First-principles data

1. trigonal AlIn2As2Sb (P-3m1): PBEsol formation energy -0.08 eV/atom
2. trigonal Ta4V5 intermetallic (P-3m1): r2SCAN formation energy 0.04 eV/atom
3. Sr2RhCoSi2 (P-4m2), +2.4% biaxial strain in the (001) plane: PBEsol (remark: doubtful) energy relative to the unstrained cell 10.34 meV/atom
4. trigonal BeSiN2 (P3m1): PET-MAD-S 1.6 (machine-learned potential) volume 8.4 Å³/atom [experiment: BeSiN2 (Pna21): volume = 8.36 Å³/atom (diffraction)]
5. tetragonal TiAg2Al5 intermetallic (I4/mmm): vdW-DF-cx density of states within about 0.2 eV of the Fermi level 0.259 states/eV per atom
6. Y6CP2S3 (C2/m): PBEsol formation energy -1.77 eV/atom
7. tetragonal NbMn4Mo5 intermetallic (P4/mmm): PBEsol density of states within about 0.2 eV of the Fermi level 1.223 states/eV per atom, spin polarisation near the Fermi level 38.79 %, shear modulus (Hill average) 65.67 GPa, Young's modulus (Hill average) 179.4 GPa, elastic constant C11 281.1 GPa, elastic constant C12 190.4 GPa
8. tetragonal barium hafnium oxide (Ba2HfO4) (I4/mmm): r2SCAN bulk modulus 120 GPa
9. wolframite-type ScTaO4 (P2/c), -1.2% uniaxial strain along [010]: vdW-DF-C09 theoretical band gap 4.02 eV
10. IF5 (Cmc21): DD-r2SCANH theoretical band gap 9.56 eV
11. trigonal GaSiO3 (P-31m), +2.25% shear, axes [1-100] and [0001]: PBEsol electron effective mass 0.39 m_e
12. tetragonal Al4GaN2As3 (I-4m2): HSE06 formation energy -0.52 eV/atom
13. cubic barium aluminum tantalum oxide (Ba2AlTaO6) (Fm-3m): r2SCAN volume 12.7 Å³/atom
14. orthorhombic FeSnPb intermetallic (Ima2), spin polarisation off: r2SCAN density of states within about 0.4 eV of the Fermi level 1.217 states/eV per atom, energy relative to the ferromagnetic start 951.5 meV per Fe atom
15. Zr3Si (Pmmn): r2SCAN density of states within about 0.2 eV of the Fermi level 0.639 states/eV per atom
16. tetragonal LaFeGa5 intermetallic (P4/mmm): optB88-vdW (remark: not the ground state; doubtful: it includes the strain energy of another functional's geometry) formation energy -0.32 eV/atom